DFT results

| formula | symmetry | system | theory | remark | result | lab value |
|---|---|---|---|---|---|---|
| Cd2Zn3S2Se3 | Cm | neutral vacancy on the zinc sublattice (next to 3 S and 1 Se), 30-atom cell, μ_i = μ_i(pure element) | r²SCAN+D3(BJ)-ATM | - | ΔE_f 4.1 eV | - |
| β-barium orthotitanate | - | sodium on the barium site (6-fold site), site fraction 1/8 | DFT-PBEsol | - | net μ_spin per cell 1 μB; maximum atom-resolved spin moment 0.429 μB | - |
| PtPd2Te6 | P-3m1 | neutral oxygen in an interstitial position, 36-atom cell, μ_i = μ_i(pure element) | MACE-MPA-0 (machine-learned potential) | - | ΔE_f -0.3 eV | - |
| ZrPo | P63/mmc | (10-10) surface, d_slab = 16.3 Å | DFT-PBEsol | - | specific surface energy 0.8 J/m2 | - |
| NaSr4B3N6 | Im-3m | neutral interstitial boron, 28-atom cell, μ_i = μ_i(pure element) | DFT (r2SCAN) | - | ΔE_f 3.5 eV | - |
| Sn5BiSe6 | C2/m | (010) surface, d_slab = 6.2 Å | DFT (LDA) | doubtful: it includes the strain energy of another functional's geometry | specific surface energy 0.6 J/m2 | - |
| V2W | P-3m1 | (10-10) surface, d_slab = 11.0 Å | DFT (r2SCAN) | - | density of states within about 0.2 eV of the Fermi energy 1.201 states/eV per atom | - |
| Ti2Te2P | R-3m | - | r²SCAN+D3(BJ) | - | a-axis lattice constant 3.627 Å; unit cell dimension c 28.75 Å; density 5.810 g/cm3; mean nearest-neighbour distance 2.591 Å; average interlayer spacing 9.582 Å | a = 3.639, c = 28.488 Å (3R-Ta2CS2 type, hexagonal setting, powder X-ray diffraction) |
| PbSnS2 | C2/m | neutral vacancy on the sulfur sublattice (site 4 of 4), 48-atom cell, μ_i = μ_i(pure element) | DFT (r2SCAN) | - | ΔE_f 1.8 eV | - |
| Zr2Ir2NiCuAl2 | P-4m2 | Hf substituting for Zr, 12.5% Hf | DFT (r2SCAN) | - | density of states within about 0.4 eV of the Fermi energy 0.596 states/eV per atom | - |
| Hf3TiN4 | C2/m | carbon on the nitrogen site (site 1 of 5), site fraction 1/24 | hybrid DFT (HSE06) | doubtful: it includes the strain energy of another functional's geometry | ΔE_sub 1.2 eV | - |
| TaNb2CrN2 | P4/nmm | - | MACE-MPA-0 (machine-learned potential) | without LO-TO splitting | ω_max(Γ) 556 1/cm | - |
| Ti5VC3N3 | Pm | neutral vacancy on the titanium sublattice (next to 1 C and 5 N), 24-atom cell, μ_i = μ_i(pure element) | DFT-PBEsol | - | ΔE_f 5.1 eV | - |
| Rh2NiAl3 | P4/mmm | (110) surface, d_slab = 6.3 Å | hybrid DFT (HSE06) | doubtful: it includes the strain energy of another functional's geometry | specific surface energy 1.9 J/m2 | - |
| SnGe8C | R3m | (11-20) surface, d_slab = 5.9 Å | DFT (r2SCAN) | - | mean nearest-neighbour distance 2.303 Å; film thickness measured between the outermost atomic centers 5.261 Å; minimum distance between any two atoms 1.524 Å | - |
| scheelite-type CaMoO4 | I41/a | N substituting for O, 12.5% N | vdW-DF | - | calculated maximum gap around the Fermi energy 1.895 eV; calculated E_gap (HOMO-LUMO) 0.479 eV | undoped CaMoO4 (tetragonal scheelite, I41/a): band gap 3.79 eV (powder, UV-vis diffuse reflectance) |
| HfCoSi | Pnma | (010) surface, d_slab = 5.7 Å | vdW-DF2 | - | calculated bandgap energy 0.0 eV | - |
| Mg2HfZn3 | - | (101)-oriented film, t_film ≈ 12 Å, surface ∥ parent {310}_cubic, outermost Mg → Ca | DFT (r2SCAN) | - | E_vac − E_F 3.3 eV | - |
| CaAg4P2 | Cmmm | - | MS-PBEl | doubtful: it includes the strain energy of another functional's geometry | E_f -0.3 eV atom⁻¹ | - |
| LiZrRhSn | F-43m | - | DFT-PBEsol | - | bulk modulus 137 GPa | - |
| TlHBr2 | - | (100)-oriented film, thickness ≈ 7 Å, indices referred to the ordered cell, I substituted for the outermost Br | DFT (LDA) | - | EA 3.6 eV | - |
| Co2Ag2Cu | R3m | (11-20) surface, d_slab = 4.0 Å | DFT (r2SCAN) | - | net magnetization 0.8 μB per atom | - |
| Sc3GeS2 | Immm | (001) surface, d_slab = 5.6 Å | hybrid DFT (HSE06) | - | calculated bandgap energy 0.0 eV | - |
| Ga4AlP3As2 | R3m | indium on the gallium site (site 1 of 4), site fraction 1/16 | r²SCAN+D4 | - | ΔE_sub 0.6 eV | - |
| NiCu3 | P4/mmm | (110) surface, d_slab = 7.1 Å | MEAM (force field) | - | specific surface energy 1.5 J/m2 | - |
| Y3Sc2 | - | (001)-oriented film, thickness ≈ 8 Å, indexed as {11-21} in the underlying hexagonal cell | r²SCAN-L | - | density of states within about 0.2 eV of the Fermi energy 1.944 states/eV per atom | - |
| HfTaC2 | R-3m | niobium on the tantalum site, site fraction 1/7 | DFT (LDA) | - | density of states within about 0.4 eV of the Fermi energy 0.278 states/eV per atom | - |
| AuAg2 | Fddd | cadmium on the silver site (next to 8 Ag and 4 Au), site fraction 1/16 | r²SCAN-L | doubtful: it includes the strain energy of another functional's geometry | ΔE_sub -0.3 eV | - |
| Mg3Ir2RhIn3 | P-62m | - | hybrid DFT (HSE06) | doubtful: it includes the strain energy of another functional's geometry | E_f -0.4 eV atom⁻¹ | - |
| L21 HfNi2Al | - | neutral vacancy on the aluminum sublattice, 32-atom cell, μ_i = μ_i(pure element) | DFT (r2SCAN) | - | ΔE_f 3.3 eV | - |
| CdZn3Sn2O8 | R-3m | neutral antisite cadmium on the tin sublattice, 28-atom cell, μ_i = μ_i(pure element) | DFT-PBEsol | - | ΔE_f 4.0 eV | - |
| Fe5CoPt4 | Pmmm | - | hybrid DFT (HSE06) | - | density of states within about 0.2 eV of the Fermi energy 0.349 states/eV per atom; spin polarization near the Fermi level -46.87 %; maximum atom-resolved spin moment 3.478 μB | - |